Simulation summary

formula, symmetry, system, method, remark, result, experiment
ordered AlAs₀.₈Sb₀.₂, I4̄, -, PBEsol, -, mh* (harmonic average over directions) 0.222 m₀; G_VRH 36.79 GPa; E_Hill 93.49 GPa; elastic constant C11 109.3 GPa; elastic constant C12 42.98 GPa, -
Au1 Co1 Cu1 Ni2, P4mm, +0.8% biaxial strain in the (001) plane, LDA, -, DOS within ~0.2 eV of EF 1.015 states/eV per atom; spin polarisation near the Fermi level -56.65 %; maximum atom-resolved spin moment 1.692 μ_B, -
ordered In₀.₂₅Al₀.₇₅S, P6₃mc, "+3% biaxial strain in the (0001) plane, other dimensions held", r2SCAN+D3(BJ), doubtful: two programs disagree under rev-vdW-DF2, E_strained − E_unstrained 16.85 meV atom⁻¹, -
Ga3 N2 Sb1, R3, -, HSE06+D3(BJ), -, calculated bandgap energy 0.00 eV, -
kyanite (Al₂SiO₅), P1̄, -1.2% biaxial strain in the (100) plane, HSEsol, -, calculated bandgap energy 7.78 eV, "unstrained Al2SiO5 (kyanite, P-1): band gap 9.4 eV (300 K, normal-incidence specular reflectance)"
O2 Sn1, I4̄2d, -, MACE-MPA-0 (machine-learned potential), -, G_VRH 9.32 GPa; E_Hill 24.51 GPa; elastic constant C11 43.88 GPa; elastic constant C12 5.39 GPa; elastic constant C13 18.62 GPa; elastic constant C33 26.88 GPa, "O2 Sn1 (P42/mnm): shear modulus 101.7 GPa, Young's modulus 262 GPa (single crystal, Voigt-Reuss-Hill average of ultrasonic elastic constants)"
coesite (SiO₂), -, -2.4% uniaxial strain along [001], PET-MAD-S 1.6+D3(BJ) (machine-learned potential), -, V/N 11.2 A^3/atom, unstrained SiO2 (C2/c): volume 11.39 Å³/atom (diffraction)
ordered YSi₀.₅Ge₀.₅, Amm2, -, r²SCAN, -, compression modulus 89 GPa, -
La2 Lu1 O9 Y3, P3m1, -1.6% biaxial strain in the (10-10) plane, HSE06, -, V/N 14.2 A^3/atom, -
Mo3 Pt5, Pmm2, -, AM05, -, DOS within ~0.2 eV of EF 0.887 states/eV per atom, -
B4 Nb3, Immm, +2.4% biaxial strain in the (010) plane, r²SCAN, -, DOS within ~0.2 eV of EF 0.281 states/eV per atom; E_strained − E_unstrained 20.99 meV atom⁻¹; direction-averaged in-plane stress σip (positive for tension) 13.20 GPa, -
CsOsF6, R-3m, "+1% uniaxial strain along [1-100], other dimensions held", rVV10, -, net magnetic moment μ 0.38 Bohr magnetons per atom, -